When marcasite-type ruthenium diantimonide (r2SCAN-optimized structure) is calculated with HSE06 with spin-orbit coupling, the calculated energy band gap is 0.52 eV. When RuSb2 (Pnnm) is measured, the band gap is 0.29 eV (marcasite, single crystal, electrical resistivity).

When CsBiGeS4 in P21/c (on the r2SCAN+rVV10 structure) is calculated with DFT-HSE06, the calculated energy band gap is 2.59 eV. Experiment gives CsBiGeS4 (monoclinic) a band gap of 2.28 eV.